DFT results

We ran r²SCAN+rVV10 on Ba16Hf8S35 (P1) and found that its volume per atom is 27.0 Å3/atom.
As measured, TaN (P-62m) has a volume of 11.34 Å³/atom (diffraction). We ran r2SCAN on epsilon-TaN (No. 189) and found that its volume per atom is 11.4 Å3/atom.
We ran HSE06 on VTiSr$_{2}$O$_{6}$ (No. 139) and found that its volume per atom is 11.6 Å3/atom.
When HgCu$_{2}$SiTe$_{3}$S (No. 8) is calculated with r²SCAN+rVV10, the volume per atom is 25.2 Å3/atom.
We ran r2SCAN on AgCu2TaS4 (P-42m) and found that its volume per atom is 22.9 Å3/atom.
When CdAgBa$_{3}$S$_{3}$F$_{3}$ (No. 59) is calculated with r2SCAN, the volume per atom is 22.5 Å3/atom.
When LiSr4BiTe3 (P-3m1) is calculated with r²SCAN+rVV10, the volume per atom is 34.6 Å3/atom.
We ran r²SCAN+rVV10 on Zn$_{5}$Tl$_{2}$Te$_{6}$ (No. 115) and found that its volume per atom is 29.4 Å3/atom.